First-principles data

monoclinic OsAlO4 [P21/c] by LDA → volume 9.6 Å³/atom
hexagonal TaRuCo [P63/mmc] by HSE06 → volume 13.4 Å³/atom
1T-platinum disulfide [P-3m1] by vdW-DF3-opt2 (remark: doubtful: it relaxed to a cell whose proportions differ from the given one's by over 8%) → volume 17.9 Å³/atom [measured: volume 18.26 Å³/atom (diffraction)]
rhombohedral Cu2SnBr6 [R-3], at a pressure of 8 GPa by LDA+U → volume 20.2 Å³/atom
NaLiZnSe2 [P3m1] by WC → volume 20.7 Å³/atom
trigonal TaMoS3Te [P3m1], under biaxial strain of +2% in the (0001) plane by HSE06+D3(BJ) → volume 19.4 Å³/atom
TaRe2S5Se [P3m1] by BEEF-vdW → volume 20.1 Å³/atom
rhombohedral AuSiAs [R3m], -1.5% uniaxial strain parallel to [11-20] by r2SCAN+SOC → volume 22.3 Å³/atom
Ba2PtO4 [Pbam] by HSE12 → volume 15.9 Å³/atom
tetragonal TiNbSi2As2 [P4mm] by r2SCAN+SOC → volume 15.9 Å³/atom
monoclinic ordered In0.5Al0.5S [C2] by PBEsol → volume 25.4 Å³/atom
hexagonal zirconium dialuminide [P6/mmm], -1.5% uniaxial strain parallel to [1-100] by SCAN → volume 17.8 Å³/atom